Simulation summary

HSE06 gives Cd2Rb2SSe2 (C2/m) a calculated Eg of 2.25 eV.
HSE06 predicts that TaRu (Cmmm) has a calculated Eg of 0.00 eV.
HSE06 predicts that AlMg6Zn (Pm-3) has a calculated Eg of 0.00 eV.
HSE06 gives Ag5BrF4 (I4/m) a calculated Eg of 1.52 eV.
HSE06 predicts that Cd4Pb2SSe5 (P3m1) (at the lattice parameters of Cd4Hg2SSe5) has a calculated Eg of 1.26 eV.
LDA+SOC gives MoO2Pb (C2/m) a calculated Eg of 0.00 eV.
DSH predicts that KRb2Ag3Sb2 (R-3m) has a calculated Eg of 2.13 eV.
optB86b-vdW predicts that CsHfLi2RbSe4 (P2) has a calculated Eg of 2.68 eV.
PBEsol predicts that Al2GaN3 (P4/nmm) (+2.4% (110) biaxial strain) has a calculated Eg of 1.81 eV. When Al2GaN3 (alloy, P63mc) is measured, the band gap is 4.87 eV (film, optical transmittance and reflectance).
DD-r²SCANH+SOC gives Rb2InBiIBr5 (P1) a calculated Eg of 1.04 eV.
HSE06 gives Sr2LiO2Br (R-3m) a calculated Eg of 4.39 eV.
DD-r²SCANH predicts that zinc-blende BeS has a calculated Eg of 4.69 eV. In experiments on BeS (F-43m), the band gap is 5.5 eV.
WC predicts that Hf2PdPt3 (P4mm) (at the lattice parameters of Hf2PdAu3) has a calculated Eg of 0.00 eV.
WC gives Ag2TeI4 (I4/m) (+0.8% biaxial strain in the (100) plane) a calculated Eg of 1.56 eV.
HSE06 gives K2TlPO4 (Imm2) a calculated Eg of 5.06 eV.
r²SCAN+D3(BJ) gives AlGaHgSe2Te2 (C2) a calculated Eg of 1.44 eV.